Computed values

Cr1 Cu7 O48 Y24 in #2 | r²SCANh | cell volume per atom: 13 Å3/atom
KZnAsO4 in I-4 | a hybrid's calculation of manganese's light (HSE06 ΔSCF on r²SCAN+U's structure, scaled to measurement) | emission energy Eem of Mn²⁺: 2.159 eV
W2Si in Fddd | r2SCAN meta-GGA | degree of current spin polarization (negative when minority-spin dominated): 0.00 % | minimum directional plasma frequency: 2.72 eV | highest Drude plasma frequency along any direction: 3.95 eV | product of bulk resistivity and electron mean free path: 18.8 10⁻¹⁶ Ω m² | ρλ figure of merit along the optimum axis: 14.1 10⁻¹⁶ Ω m² | ρ × λ (worst-case axis): 26.3 10⁻¹⁶ Ω m²
Al20 O48 W1 Y11 in #22 | r2SCAN meta-GGA | computed band gap Eg: 1.2 eV
Ge1 Na2 O5 Zr1 in #14 | r2SCAN meta-GGA | bulk modulus B: 101 GPa
Ca3ZnGe2 in Pnma | r²SCAN+rVV10 | theoretical density: 3.67 g/cc | signed distance to the hull of all other phases (positive above): 38 meV per atom | cohesive energy: 3.38 eV atom⁻¹ | electronic DOS g(EF): 0.28 per eV per atom
Al3 Nb2 in #139 | r2SCAN meta-GGA | theoretical density: 5.34 g/cc | signed distance to the hull of all other phases (positive above): 206 meV per atom | cohesive energy: 4.95 eV atom⁻¹ | electronic DOS g(EF): 0.83 per eV per atom
Lu8 O24 V1 Y7 in #164 | r²SCAN0 (remark: the magnetic order is undecided) | magnetic moment: 0.1 μ_B/atom
HfPt3 in Pmmn, (102) surface | r2SCAN meta-GGA | surface energy σ: 2.0 J/m^2
Co1 Zn1 Zr1 in #74 | r2SCAN meta-GGA | cell volume per atom: 15 Å3/atom
Al2 O4 Sr1 in #4 | a fit to the RPA's screening (on r²SCAN's bands) | range-separation parameter μ: 1.37 Å⁻¹
double perovskite Cs2NaScCl6 in Fm-3m, (111) surface | band alignment (HSE06, as a correction to r²SCAN+rVV10) (remark: about 0.6 eV more on a face of like energy) | lesser of the H₂ and O₂ evolution margins in neutral water at the lowest-energy facet with the HSE06 hybrid functional: 1.45 eV